Simulation summary

## Cr23C6 [Fm-3m]
r2SCAN+rVV10 results
cohesive energy: 4.50 eV per atom
measured: cohesive energy = 5.02 eV per atom (cubic, atomization energy from thermochemical data at 298 K)

## barringerite (Fe2P)
PBE+U results
spin moment of Fe: 2.92 μB
measured: ordered moment = 0.92 μB (single crystal, for Fe, 77 K, polarized neutron diffraction at liquid-nitrogen temperature)

## CaO, geometry optimized with r2SCAN
r2SCAN with independent particles and r2SCAN's gap, at long wavelengths results
refractive index: 1.89
birefringence: 0.000
measured: refractive index = 1.8396 (cubic, single crystal, at 589 nm, 298 K)

## K2CuIn3Se6 [C2/c]
HSE06 results
calculated band gap: 1.83 eV